First-principles data

| Formula | Symmetry | Case | Method | Remark | Result | lab value |
|---|---|---|---|---|---|---|
| wurtzite H4NF | - | ε_biax = +0.5% in the (0001) plane | DFT (LDA) | doubtful | harmonic average of the effective mass of holes over crystal directions 5.357 m₀ | - |
| Sc4HfGeSi2O14 | Cm | - | DFT-r2SCAN | - | V/N 13 A^3/atom | - |
| ordered Ga0.5Al0.5N | No. 156 | biaxially strained by -2.4% in the (0001) plane, cell otherwise fixed | DFT-r2SCAN | - | energy relative to the unstrained structure 22.90 meV atom⁻¹; mean in-plane stress σ∥ (positive = tensile) -14.23 GPa | - |
| Ga8P3As5 | Amm2 | - | PET-OMat-S (machine-learned potential) | - | formation enthalpy -0.4 eV/atom | - |
| LaYS3 | P3m1 | +3.6% uniaxial strain along [0001], other dimensions held | DFT-PBE | - | mean NN distance 2.818 Å; minimum distance from S to its nearest neighbors 2.690 Å; first-shell S bond distance (max.) 3.788 Å | - |
| Ni3Sn4 | C2/m | at 1.5 GPa | SevenNet-0 (machine-learned potential) | - | V/N 18 A^3/atom | Ni3Sn4 (C2/m) at ambient pressure: volume = 17.86 Å³/atom (diffraction) |
| Bi4N3F3 | C2/m | - | PBE+rVV10L | doubtful: it includes the strain energy of another functional's geometry | formation enthalpy -0.6 eV/atom | - |
| GaP | No. 194 | pressurized to 1.5 GPa | GFN1-xTB (tight binding) | - | V/N 27 A^3/atom | GaP (F-43m) at ambient pressure: volume = 20.24 Å³/atom (diffraction) |
| GeSi2O6 | C222 | on the lattice of SnSi2O6 | DFT-HSE06 | - | calculated smallest direct gap 5.460 eV | - |
| Sc2ZrAs2S2 | Pmmm | +3% biaxial strain in the (010) plane | DFT-PBEsol | - | first-shell As bond distance (max.) 2.730 Å; out-of-plane strain normal to (010) -0.747 % | - |
| HfZrGe2O8 | No. 82 | - | PBE0@PBE | - | calculated smallest direct gap 6.686 eV | - |
| LiInO2 | No. 123 | - | vdW-DF2 | without LO-TO splitting | highest optical phonon frequency at Γ 554 cm^-1 | - |
| GaBNP | No. 187 | - | DFT (LDA) | - | V/N 15 A^3/atom | - |
| GeSb2S2Te2 | - | sheet, +0.8% biaxial strain in its plane | DFT (LDA) | doubtful | EA 5.8 eV | - |
| YScInN3 | P3m1 | - | vdW-DF2 | - | elastic stiffness coefficient c33 288.3 GPa; elastic stiffness coefficient c44 55.77 GPa; Poisson's ratio from the Hill-averaged bulk and shear moduli 0.283; longitudinal wave speed cL in a polycrystal 6.438 km/s; transverse acoustic velocity vT in polycrystalline form 3.542 km/s; Debye characteristic temperature from elastic data 487.6 K | - |
| Na3PAs2I2 | No. 42 | - | DFT-PBEsol | - | V/N 32 A^3/atom | - |